Simulation summary

With DFT-PBEsol, we obtain for RbCoCrF6 (P312) a volume of 16 Å³ per atom.

With PET-OMAD-S (machine-learned potential), we obtain for lithium potassium molybdate (I-4, #82) a volume of 19 Å³ per atom.

Calculations on Zr3TiNb2Ge4 (Amm2, #38) with PET-OMat-S (machine-learned potential) yield a volume of 18 Å³ per atom.

Calculations on Al2In2NPAs2 (Aem2, #39) with PET-OMAD-S (machine-learned potential) yield a volume of 21 Å³ per atom.

With MACE-MPA-0 (machine-learned potential), we obtain for thortveitite-type indium germanate (C2/m, #12) a volume of 13 Å³ per atom. Experimentally, it has a volume of 12.54 Å³/atom (diffraction).

With DFT-PBEsol, we obtain for CdTiTeO6 (P-31c) a volume of 12 Å³ per atom.

With SevenNet-0 (machine-learned potential), we obtain for ordered Cd0.2Zn0.8O (I4/mmm, #139) a volume of 11 Å³ per atom.

Calculations on TlCdCrI6 (P312, #149) with DFT (LDA) yield a volume of 36 Å³ per atom.

Calculations on ordered Ta1.5Nb0.5O5 (Cm, #8) (-1.6% biaxial strain in the (001) plane) with hybrid DFT (HSE06) yield a volume of 13 Å³ per atom.

Calculations on layered perovskite strontium pyroniobate (Cmc21, #36) (-2% uniaxial strain along [100]) with DFT (r2SCAN) yield a volume of 14 Å³ per atom. Experimentally, unstrained Sr2Nb2O7 (Cmc21) has a volume of 13.58 Å³/atom (diffraction).

Calculations on IrAl8 (I4/mmm) with GAM yield a volume of 15 Å³ per atom.

Calculations on HfWTi2Si4 (Pmm2) (at 6 GPa) with vdW-DF3-opt2 yield a volume of 15 Å³ per atom.